{"compound": "CsKH2S2", "space_group": "Pm", "system": "(100) plane strained biaxially by +2%", "method": "GW (G0W0@HSE06)", "calculated lowest direct bandgap [eV]": 5.715}
{"compound": "Fr2LuAgBr6", "space_group": "Fm-3m", "system": "+0.75% uniaxial strain parallel to [110]", "method": "B1WC", "calculated lowest direct bandgap [eV]": 4.406}
{"compound": "wurtzite BP", "system": "-0.8% uniaxial strain parallel to [0001]", "method": "HSE06 hybrid DFT", "calculated lowest direct bandgap [eV]": 3.608, "experiment": "BP (F-43m): smallest direct gap = 4.25 eV (film, photo- and electroreflectance)"}
{"compound": "PbCd2Te3", "space_group": "Pmn2_1", "method": "r2SCAN meta-GGA", "calculated lowest direct bandgap [eV]": 1.683}
{"compound": "BaIn2O4", "space_group": "Fd-3m", "method": "HSE06 hybrid DFT", "calculated lowest direct bandgap [eV]": 3.237, "experiment": "BaIn2O4 (monoclinic, P21/c): band gap = 2.8 eV (powder, diffuse reflectance)"}
{"compound": "CuIn3P2Se2", "space_group": "P-4m2", "method": "HSEsol", "calculated lowest direct bandgap [eV]": 0.780}
{"compound": "K6Cu2IBr3", "space_group": "C2", "method": "r2SCAN meta-GGA", "calculated lowest direct bandgap [eV]": 2.561}
{"compound": "tetragonal HfO2", "system": "2.5 GPa", "method": "HSE06 hybrid DFT", "calculated lowest direct bandgap [eV]": 6.474, "experiment": "HfO2 (phase not stated) at ambient pressure: smallest direct gap = 5.9 eV"}
{"compound": "AlIn2GaO6", "space_group": "P-6m2", "method": "HSE06 hybrid DFT", "calculated lowest direct bandgap [eV]": 3.894}
{"compound": "MgZnPb2Br8", "space_group": "C2/m", "system": "-3% uniaxial strain along [010]", "method": "B1WC", "calculated lowest direct bandgap [eV]": 3.836}
{"compound": "AsP3O4F4", "space_group": "P1", "method": "HSE06+D3(BJ)", "remark": "doubtful: it relaxed to a cell whose proportions differ from the given one's by over 8%", "calculated lowest direct bandgap [eV]": 5.343}
{"compound": "YAgSn2S4", "space_group": "P2/m", "system": "+2% strain along [001], no Poisson relaxation", "method": "HSE06 hybrid DFT", "calculated lowest direct bandgap [eV]": 1.430}